Computed values

[MACE-MPA-0 (machine-learned potential)] SnSi₂ (C2/m): average volume per atom = 24.9 Å3/atom
[GGA-PBEsol] La6AgIn (P-6m2): average volume per atom = 29.7 Å3/atom
[CHGNet 0.3.0 (machine-learned potential)] Li₄Ag₃NaS₄ (P4̄3m), +2% (001) biaxial strain: elastic strain energy = 1.568 meV per atom, direction-averaged in-plane stress σ_ip (positive for tension) = 0.645 GPa
[rev-vdW-DF2] Pb2Cd3S4Se (Imm2), +0.75% biaxial strain in the (001) plane: hole effective mass (harmonic mean over directions) = 0.892 m_0
[PET-MAD-S 1.6 (machine-learned potential)] cubic SrTiO3 (Pm-3m), -1% biaxial strain in the (111) plane: average volume per atom = 11.8 Å3/atom; vs experiment: unstrained SrTiO3 (Pm-3m): volume = 11.91 Å³/atom (diffraction)
[vdW-DF-C09] AgBiCl4 (C2/m): electron band mass = 0.73 m_0
[mBJ] Sn₂PbBaO₆ (P4/mmm): electron band mass = 0.30 m_0
[GGA-PBEsol] antifluorite K2ReBr6 (Fm-3m), +2.4% biaxial strain in the (001) plane, other dimensions held (remark: not the ground state): maximum local spin moment = 2.315 μB
[GFN1-xTB (tight binding)] Mo₃NbS₇Se (Pm), +3% (001) biaxial strain (remark: doubtful: it relaxed to a cell whose proportions differ from the given one's by over 8%): average volume per atom = 18.4 Å3/atom
[SevenNet-l3i5 (machine-learned potential)] CdAu₂GeO₄ (P3̄m1) (remark: doubtful: it includes the strain energy of another functional's geometry): ΔE_f = -0.44 eV/atom
[LAK] Cr₄TaC₅ (R3̄m), spin-restricted: D(E) averaged from about 0.2 eV below to about 0.2 eV above E_F = 0.762 states/eV per atom
[GGA-PBEsol] GeHf₂O₆ (C2): electron band mass = 0.59 m_0
[GGA-PBEsol] cubic PTO: computed band gap = 1.62 eV
[LDA] NaCl-type cupric oxide: average volume per atom = 8.8 Å3/atom; vs experiment: CuO (C2/c): volume = 9.85 Å³/atom (diffraction)
[LDA] C (Fd-3m): computed band gap = 4.18 eV; vs experiment: band gap = 5.47 eV (diamond)
[rev-vdW-DF2] Mo₃TaS₅Se₃ (P3m1), (0001) plane strained biaxially by +3%, remaining dimensions unchanged: elastic strain energy = 23.93 meV per atom, direction-averaged in-plane stress σ_ip (positive for tension) = 6.539 GPa